Computed values

r²SCAN+U run on orthorhombic NdCoO3 (Pnma) finished: shear modulus G = 105 GPa, Young modulus = 269 GPa
r²SCAN+U run on Ba2NiTe3O12 (R-3m, #166) finished: computed direct band gap = 1.93 eV
r²SCAN+U+rVV10 run on Bi3CuO6(100) surface (P2/m, #10) finished: surface formation energy = 0.62 J/m²
r²SCAN+rVV10 run on C5H5N3S3(001) surface (C2/c, #15) finished: surface formation energy = 0.19 J/m²
r²SCAN+U run on TiGeMoO6 (Pc, #7) finished: volume per atom = 10.4 Å³ per atom
GGA-PBEsol run on VPdSi (Pnma, #62) finished: bulk modulus B_0 = 185 GPa
r²SCAN+rVV10 run on VSbF8 (Imm2, #44) (remark: the magnetic order is undecided) finished: total magnetic moment per atom = 0.20 μB per atom
r²SCAN+U run on Sm2CuO4 (Cmce) (remark: 4f moments left out) finished: min(E_non-FM) − E_FM = -164 meV per magnetic atom
r²SCAN run on GaNbO3 (C2/m, #12) finished: volume per atom = 11.6 Å³ per atom
r²SCAN run on LaCoSi2 (Cmcm, #63) finished: ρ = 5.87 g cm⁻³, E_hull (compound itself excluded from the hull) = 26 meV/atom, cohesive energy = 5.18 eV per atom, Fermi-level density of states = 0.48 per eV per atom
the learned potential PET-MAD, at its own relaxed structure and not DFT's run on AgTe (P-1, #2) finished: volume V after geometry optimisation with a machine-learned force field = 27.84 Å³ per atom, MLIP formation energy (MLIP-relaxed structures) = -0.047 eV per atom, formation energy with respect to competing phases, with relaxations and energies from the same ML interatomic potential = 37 meV/atom [experimental value: AgTe (Pnma): volume 25.74 Å³/atom (diffraction)]
r²SCAN run on CoNi2Ge2 (Pmn21, #31) finished: volume per atom = 12.5 Å³ per atom